{"formula": "Ti3CrO8", "sg": "Cmmm", "xc": "DFT-r2SCAN", "V/N [Å³ per atom]": 10.2}
{"formula": "KNaFeO5P", "sg": "Ama2", "xc": "DFT-r2SCAN", "V/N [Å³ per atom]": 15.7}
{"formula": "ScRbCs2Br6", "sg": "Fm-3m", "xc": "r2SCAN+rVV10", "V/N [Å³ per atom]": 38.9}
{"formula": "CsTc3Te6", "sg": "P-1", "xc": "r2SCAN+rVV10", "V/N [Å³ per atom]": 32.6}
{"formula": "Bi2BrCl5", "sg": "Cm", "xc": "DFT-PBE", "V/N [Å³ per atom]": 41.8}
{"formula": "NbBa3Sb5", "sg": "P63/mcm", "xc": "DFT-r2SCAN", "V/N [Å³ per atom]": 33.0}
{"formula": "OsPbO3", "sg": "Fd-3m", "xc": "DFT-r2SCAN", "V/N [Å³ per atom]": 13.8}
{"formula": "Rh3Hf2Si2", "sg": "Pbam", "xc": "DFT-PBE", "V/N [Å³ per atom]": 15.7}
{"formula": "KDy2NiO5", "sg": "P21/c", "xc": "r2SCAN+U", "V/N [Å³ per atom]": 12.8}
{"formula": "Zr2MgH6", "sg": "P-3m1", "xc": "DFT-PBE", "V/N [Å³ per atom]": 9.1}
{"formula": "Sc6TeO12", "sg": "R-3", "xc": "DFT-r2SCAN", "V/N [Å³ per atom]": 11.4}
{"formula": "RhLa", "sg": "Cmcm", "xc": "DFT-r2SCAN", "V/N [Å³ per atom]": 23.6}
{"formula": "Fe3Zn3O8", "sg": "C2/m", "xc": "r2SCAN+U", "V/N [Å³ per atom]": 10.7}
{"formula": "Ho5Tl3", "sg": "I4/mcm", "xc": "DFT-r2SCAN", "V/N [Å³ per atom]": 28.2}
{"formula": "GaPd2LiO6", "sg": "C2/m", "xc": "DFT-r2SCAN", "V/N [Å³ per atom]": 11.4}
{"formula": "GdMg4Pd5", "sg": "P4/m", "xc": "DFT-r2SCAN", "V/N [Å³ per atom]": 17.1}
{"formula": "Eu2BrF3", "sg": "P-3m1", "xc": "DFT-r2SCAN", "V/N [Å³ per atom]": 18.3}
{"formula": "potassium thioantimonate", "sg": "I-43m", "xc": "HSEsol", "V/N [Å³ per atom]": 28.4, "experiment": "K3SbS4 (Cmc21): volume 29.12 Å³/atom (diffraction)"}
{"formula": "B3SeS4", "sg": "Pm", "xc": "HSE06+D3", "V/N [Å³ per atom]": 20.7}
{"formula": "LaPtSi", "sg": "P63/mmc", "xc": "DFT-r2SCAN", "V/N [Å³ per atom]": 22.4}
{"formula": "Co3FeY2", "sg": "P63/mmc", "xc": "DFT-PBE", "V/N [Å³ per atom]": 15.7}
{"formula": "GaCuSi2P4", "sg": "I-42m", "xc": "DFT-r2SCAN", "V/N [Å³ per atom]": 18.4}
{"formula": "Ti2Ag3LiO6", "sg": "C2/m", "xc": "DFT-r2SCAN", "V/N [Å³ per atom]": 12.2}
{"formula": "B5SeS4", "sg": "P-1", "xc": "DFT-r2SCAN", "V/N [Å³ per atom]": 15.0}
{"formula": "CuNiO(SO4)", "sg": "C2/c", "xc": "r2SCAN+U", "V/N [Å³ per atom]": 10.9}
{"formula": "MgTiIrGa", "sg": "F-43m", "xc": "DFT-r2SCAN", "V/N [Å³ per atom]": 14.9}
{"formula": "ReMoVB6", "sg": "P3m1", "xc": "DFT-r2SCAN", "V/N [Å³ per atom]": 8.8}
{"formula": "IrGdB4", "sg": "Cmmm", "xc": "DFT-r2SCAN", "V/N [Å³ per atom]": 10.4}
{"formula": "CsGaCl4", "sg": "I-4", "xc": "optB86b-vdW", "V/N [Å³ per atom]": 29.7, "experiment": "CsGaCl4 (Pnma): volume 32.73 Å³/atom (diffraction)"}
{"formula": "MoMn2Cl7", "sg": "C2", "xc": "r2SCAN+rVV10", "V/N [Å³ per atom]": 22.5}
{"formula": "Sc5Lu7O18", "sg": "Pm", "xc": "DFT-HSE06", "V/N [Å³ per atom]": 12.2}
{"formula": "ThGdO2N", "sg": "P3m1", "xc": "r2SCAN+rVV10", "V/N [Å³ per atom]": 15.0}